According to SevenNet-l3i5 (machine-learned potential), Al₅Co₄Pt (space group P4/mmm, #123) (remark: without LO-TO splitting) has a maximum zone-center phonon frequency (no LO-TO splitting) of 370 cm-1. According to PET-OMat-S (machine-learned potential), Cu₇Rh (space group Fm-3m, #225) (remark: without LO-TO splitting) has a maximum zone-center phonon frequency (no LO-TO splitting) of 265 cm-1. According to SevenNet-l3i5 (machine-learned potential), Mg₂GeO₄ (magnesium orthogermanate) (space group I-42d, #122) (remark: without LO-TO splitting) has a maximum zone-center phonon frequency (no LO-TO splitting) of 736 cm-1. Experimentally, Mg2GeO4 (Fd-3m) has a highest zone-centre phonon of 777 cm⁻¹ (powder, Raman). According to DFT (PBEsol), IrNi₄ (space group I4/mmm, #139) (remark: without LO-TO splitting) has a maximum zone-center phonon frequency (no LO-TO splitting) of 283 cm-1. At the PET-OMat-S (machine-learned potential) level, Cd₄N₂Se (space group Cmcm, #63) (remark: without LO-TO splitting) shows a maximum zone-center phonon frequency (no LO-TO splitting) of 444 cm-1. At the DFT (PBEsol) level, ScKSnS4 (space group Imma) (remark: without LO-TO splitting) shows a maximum zone-center phonon frequency (no LO-TO splitting) of 323 cm-1. According to hybrid DFT (HSE06), Ni₃RuV₂ (space group P4/mmm, #123) (remark: without LO-TO splitting) has a maximum zone-center phonon frequency (no LO-TO splitting) of 280 cm-1. According to DFT (PBEsol), HgLi₂Se₄Si (space group I-42m, #121) (remark: without LO-TO splitting) has a maximum zone-center phonon frequency (no LO-TO splitting) of 434 cm-1. According to SevenNet-l3i5 (machine-learned potential), AgLi₅S₄ (space group C2/m, #12) (remark: without LO-TO splitting) has a maximum zone-center phonon frequency (no LO-TO splitting) of 448 cm-1. According to GFN1-xTB (tight binding), CSi₇ (space group I-42m, #121) (remark: without LO-TO splitting) has a maximum zone-center phonon frequency (no LO-TO splitting) of 523 cm-1. According to PET-OMat-S (machine-learned potential), CuIrMg₂O₆ (space group R3, #146) (remark: without LO-TO splitting) has a maximum zone-center phonon frequency (no LO-TO splitting) of 629 cm-1. At the PET-MAD-S 1.6 (machine-learned potential) level, Ir₂Ti (space group Cmmm, #65) (remark: without LO-TO splitting) shows a maximum zone-center phonon frequency (no LO-TO splitting) of 335 cm-1. At the hybrid DFT (HSE06) level, Ba₂CoPtSb₂ (space group P-6m2, #187) (remark: doubtful; without LO-TO splitting) shows a maximum zone-center phonon frequency (no LO-TO splitting) of 196 cm-1. According to SevenNet-l3i5 (machine-learned potential), Ca₂Pb₄S₃Se₃ (space group P2/m, #10) (remark: without LO-TO splitting) has a maximum zone-center phonon frequency (no LO-TO splitting) of 222 cm-1. According to MACE-MPA-0 (machine-learned potential), Hf5RhRu4 (space group P4/mmm) (remark: without LO-TO splitting) has a maximum zone-center phonon frequency (no LO-TO splitting) of 200 cm-1. At the AM05 level, Au₅In (space group P4/mmm, #123) (remark: without LO-TO splitting) shows a maximum zone-center phonon frequency (no LO-TO splitting) of 148 cm-1. According to MACE-MPA-0 (machine-learned potential), In2CuVS4 (space group Amm2) (remark: doubtful: it relaxed to a cell whose proportions differ from the given one's by over 8%; without LO-TO splitting) has a maximum zone-center phonon frequency (no LO-TO splitting) of 365 cm-1. According to MACE-MPA-0 (machine-learned potential), Ba₂O₆PbTi (space group P4/mmm, #123) (remark: without LO-TO splitting) has a maximum zone-center phonon frequency (no LO-TO splitting) of 643 cm-1. At the vdW-DF2 level, SrScPt2Ga2 (space group P-3m1) (remark: without LO-TO splitting) shows a maximum zone-center phonon frequency (no LO-TO splitting) of 191 cm-1. At the DFT (PBEsol) level, CaO₈Sc₄Sr (space group P-31m, #162) (remark: without LO-TO splitting) shows a maximum zone-center phonon frequency (no LO-TO splitting) of 852 cm-1. At the MACE-MPA-0 (machine-learned potential) level, AgC₂GeMo₄ (space group P-6m2, #187) (remark: without LO-TO splitting) shows a maximum zone-center phonon frequency (no LO-TO splitting) of 369 cm-1. According to DFT (LDA), SnGeS2 (space group P4/mmm) (remark: without LO-TO splitting) has a maximum zone-center phonon frequency (no LO-TO splitting) of 174 cm-1. At the MACE-MPA-0 (machine-learned potential) level, NiTa₂O₆ (nickel tantalate) (space group Cmmm, #65) (remark: not the ground state; without LO-TO splitting) shows a maximum zone-center phonon frequency (no LO-TO splitting) of 866 cm-1. According to SevenNet-0 (machine-learned potential), In2Al10AsP7Sb4 (space group Cm) (remark: without LO-TO splitting) has a maximum zone-center phonon frequency (no LO-TO splitting) of 406 cm-1.